tetragonal Cu₄Pd in I4/m, uniaxial [001] strain of +2.25%
functional: DFT-PBEsol
volume: 12.1 A^3/atom
experiment: unstrained Cu4Pd (P42/m): volume = 12.44 Å³/atom (diffraction)

orthorhombic Au₄Rb₄Se₂TeS in Imm2
functional: r2SCAN+SOC
volume: 33.7 A^3/atom

rhombohedral Al₂Ga₂P₃As in R3m
functional: DFT-PBEsol
volume: 20.9 A^3/atom

rhombohedral RhLaSi₂ in R3̄m
functional: PET-OMAD-S (machine-learned potential)
volume: 18.7 A^3/atom